Computed values

alpha'-Sr2SiO4 in Pnma, (013) surface / DFT (r2SCAN) / γ_surf 0.99 J m-2
La2Ir3Sn5 in Ibam / DFT (r2SCAN) / ΔEf -0.68 eV/atom
Mg2Ir5BeB2 in #127 / DFT (r2SCAN) / total magnetic moment per atom 0.00 Bohr magnetons per atom
HgIn2S4 in Fd-3m, (311) surface / r2SCAN+rVV10 / γ_surf 0.63 J m-2
FePd4 in #87 / DFT (r2SCAN) / K0 184 GPa
Cu3Au-type MnZn3 / DFT (r2SCAN) / maximum on-site magnetic moment 3.55 Bohr magnetons / saturation magnetization 0.00 T / magnitude of the spin polarization at the Fermi level 0.00 % / energetic preference for ferromagnetism over the lowest-lying alternative ordering -39 meV per magnetic atom [lab value: MnZn3 (α): ordered moment 2.5 μB (for Mn, neutron diffraction)]
Li4Zr3S8 in R-3m / DFT (r2SCAN) / volumetric mass density 3.23 g/cm^3 / energy above the convex hull of competing phases 69 meV per atom / E_coh 4.81 eV/atom
TaMoN in P4/nmm / revTPSS / volumetric mass density 13.15 g/cm^3 / density of states at the Fermi level 0.24 per eV per atom
BaMg4Si2 in #136 / DFT (r2SCAN) / ΔEf -0.25 eV/atom
Ti3Sn5S12 in Pm, (10-2) surface / r2SCAN+rVV10 (remark: may be polar) / γ_surf 0.36 J m-2
ScIn3S6 in #146 / DFT (r2SCAN) / ΔEf -1.09 eV/atom
Ag2SiSe3 in #36, temperature: 300 / PET-OMAD, anharmonic (SCPH), on a structure that the potential relaxed and DFT didn't / static ω_min in the supercell (SCPH, ML potential, T = 300 K) 6 1/cm / static ω of the softest cell-doubling phonon (T = 300 K, SCPH, ML potential) 6 1/cm / degree of anharmonicity at 300 K with zero-point vibrations included (SCPH, ML potential) 0.34 / F_vib(300 K, SCPH, MLIP) -45.7 meV per atom / anharmonicity measure σ^A at 300 K without zero-point motion (SCPH, machine-learned potential) 0.35
CaY2O4 in Pnma, (001) surface / the study of adsorption in HSE06 (starting from r2SCAN's structures) / fluorine adsorption energy calculated with the HSE06 hybrid functional 0.623 eV
La3Ta2N6 in #139, neutral N-site vacancy / DFT (r2SCAN) / total magnetic moment change ΔM upon vacancy formation 0.00 Bohr magnetons
Zr2MoIn(001) in #123 / RPBE / RPBE ΔE_ads(*N) -2.11 eV
Sr5B4TeO14 in #128 / hybrid DFT (HSE06) / cell volume per atom 12.7 A^3/atom [lab value: volume 12.52 Å³/atom (293 K, diffraction)]
Co8Ga in #139 / DFT (r2SCAN) / rigidity modulus 90 GPa / Young's modulus E 234 GPa
Na3W2N5(121) in #80 / DFT (r2SCAN) (remark: may be polar) / γ_surf 1.10 J m-2
Cu2AgSn in Fm-3m / DFT (r2SCAN) / calculated energy band gap 0.00 eV
Sr2SeBr2 in #164 / HSE06+D3 / cell volume per atom 32.5 A^3/atom
olivine-type Cd2GeO4 / r2SCAN+rVV10 / electron DOS mass 0.26 mₑ / hole density-of-states effective mass 4.17 mₑ / minimum energy separation to the next conduction band for states near the CBM 1.82 eV / lightest principal electron mass 0.25 mₑ / electron effective mass in the heaviest direction 0.28 mₑ / abs(Ec↑ − Ec↓) 0.00 eV [lab value: Cd2GeO4 (amorphous): electron mass 0.33 m_e]
MnSi2(101) in #123, spin polarization neglected / DFT (r2SCAN) / electron work function 4.52 eV
Lu2MnS4 in Fd-3m / DFT (r2SCAN) / ΔE for the lowest-energy site swap of two unlike atoms 1.08 eV
Li6CdCl8 in Fm-3m / r2SCAN+rVV10 / K0 33 GPa
Y15IrSi16 in #35 / DFT (r2SCAN) / volumetric mass density 4.82 g/cm^3 / energy above the convex hull of competing phases 109 meV per atom / E_coh 5.31 eV/atom / density of states at the Fermi level 0.57 per eV per atom
U2Al3Si in #166 / DFT (r2SCAN) / maximum on-site magnetic moment 2.33 Bohr magnetons / saturation magnetization 0.00 T / magnitude of the spin polarization at the Fermi level 0.00 % / energetic preference for ferromagnetism over the lowest-lying alternative ordering -106 meV per magnetic atom
hexagonal Ga2S3, As at the S position / the study of a defect (r2SCAN, against HSE06's band edges) / defect formation energy E_f (EF at midgap, most favorable chemical potentials) 1.04 eV
Y3Ni6Ga2(100) in #229, spin polarization neglected / DFT (r2SCAN) / γ_surf 1.63 J m-2
GeSeS in P21/c / hybrid DFT (HSE06) / calculated energy band gap 2.61 eV
Ta2VIr in Fm-3m, (331) surface / DFT (r2SCAN) / γ_surf 3.02 J m-2
Hf3OsCu2 in P4/mmm, (113) surface / DFT (r2SCAN) / γ_surf 2.16 J m-2
SrMn2F6 in P-31m, (11-20) surface / r2SCAN+U / γ_surf 0.59 J m-2